Computed values

Compound  Symmetry  System  Theory  Remark  Result  observed
Bi$_2$SnGa$_4$Se  I-42m  -  vdW-DF-cx  -  heat of formation -0.04 eV per atom  -
Mo$_3$N$_2$  R-3m  -  PBEsol  -  lowest Γ-point phonon frequency excluding acoustic modes (imaginary reported as negative) 119.0 cm-1  -
RbCO3  R-3c  -  LAK  doubtful: the average over energy may be far from the value at the Fermi level itself, and can even change the other way  electronic density of states near the Fermi level (within about 0.2 eV) 1.101 states/eV per atom  -
antifluorite Mg$_2$Si  -  +2% biaxial strain in the (111) plane  HSE06  -  calculated direct band gap 2.262 eV  unstrained Mg2Si (fluorite, Fm-3m): smallest direct gap = 2.1 eV (Γ15 to Γ1 transition, from optical spectra)
Mn$_3$MgOTe$_3$  C2  -  r2SCAN  -  hole conductivity effective mass (directional harmonic mean) 0.582 m0; highest zone-center phonon frequency of the computed cell 415.5 cm-1; highest spin moment of any atom 4.374 μ_B  -
Au$_3$AgBa$_4$As$_2$P$_2$  Imm2  -  HSE06  doubtful: it includes the strain energy of another functional's geometry  heat of formation -0.97 eV per atom  -
Hg$_7$S$_2$Te$_5$  R3m  -  r2SCAN  -  heat of formation -0.17 eV per atom  -
Mo$_5$Sc  P4/mmm  -  r2SCAN  -  out-of-plane (c-axis) ρλ product 20.06 10⁻¹⁶ Ω m²  -
Hg$_2$CuBS$_4$  I-4  +1.5% uniaxial strain along [100]  r2SCAN  without LO-TO splitting  highest optical phonon frequency at Γ 596 cm-1  -
Ca2LaTaO6  R-3  +1.6% biaxial strain in the (0001) plane, other dimensions held  MACE-MPA-0 (machine-learned potential)  -  E$_{strain}$ 7.481 meV per atom; average in-plane stress (tensile positive) 4.826 GPa  -
AlIr  P3m1  -  HSE06  doubtful: it includes the strain energy of another functional's geometry  heat of formation -0.50 eV per atom  AlIr (Pm-3m): formation enthalpy = -185.5 kJ/mol (powder, direct synthesis calorimetry)
In$_2$WSbO$_8$  Cmmm  -  PBEsol  -  electronic density of states near the Fermi level (within about 0.4 eV) 0.104 states/eV per atom; arithmetic mean of the Voigt and Reuss shear moduli 75.97 GPa; E$_{VRH}$ 197.3 GPa; Hill-averaged Poisson ratio 0.298; v$_L$ (polycrystal) 5.984 km s⁻¹; v$_t$ (polycrystal) 3.208 km s⁻¹  -
ordered BaSe$_{0.8}$Te$_{0.2}$  Immm  -  HSE06  -  lowest Γ-point phonon frequency excluding acoustic modes (imaginary reported as negative) 46.68 cm-1  -
K2Tl3InBr6  C2  +0.5% biaxial strain in the (001) plane  r2SCAN  -  cell volume per atom 36.9 Å^3/atom  -
In$_4$NiCoY$_2$  Amm2  -  PET-OMat-S (machine-learned potential)  -  bulk modulus B$_0$ 78 GPa  -
ordered SrAuAs$_{0.75}$P$_{0.25}$  Imm2  -1.5% biaxial strain in the (001) plane  HSE06  -  lowest Γ-point phonon frequency excluding acoustic modes (imaginary reported as negative) 26.57 cm-1  -
ordered CsLiMg$_{0.5}$Zn$_{0.5}$S$_2$  C222  -  AM05  doubtful: it includes the strain energy of another functional's geometry  formation energy referenced to the I-4m2 phases of CsLiMgS$_2$ and CsLiZnS$_2$ 2.664 meV per atom  -
Mn$_2$YSiP  I4mm  -  MACE-MPA-0 (machine-learned potential)  -  bulk modulus B$_0$ 123 GPa  -
ordered GaTe$_{0.5}$Se$_{0.5}$  R-3m  +4.5% shear strain between [11-20] and [1-100]  LDA  -  electronic density of states near the Fermi level (within about 0.2 eV) 0.400 states/eV per atom; mean Fermi velocity ⟨v$_F$⟩ 9.392 10⁵ m/s  -
Y4AsBiSb2  Cmmm  -3.6% biaxial strain in the (001) plane  r2SCAN+SOC  -  electronic density of states near the Fermi level (within about 0.2 eV) 0.139 states/eV per atom; E$_{strain}$ 33.57 meV per atom; average in-plane stress (tensile positive) -5.462 GPa  -
W2CrS4Se2  P3m1  -  r2SCAN+rVV10  -  heat of formation -0.80 eV per atom  -
VKBrCl$_5$  Imm2  -  r2SCAN  doubtful  electron effective mass 1.88 m0  -
Zr$_2$TiS$_2$Se$_4$  C2/m  -  rVV10  -  cell volume per atom 23.9 Å^3/atom  -
ordered Ga$_{0.75}$Al$_{0.25}$P  Amm2  -  HSE06  -  calculated E$_g$ 2.25 eV  -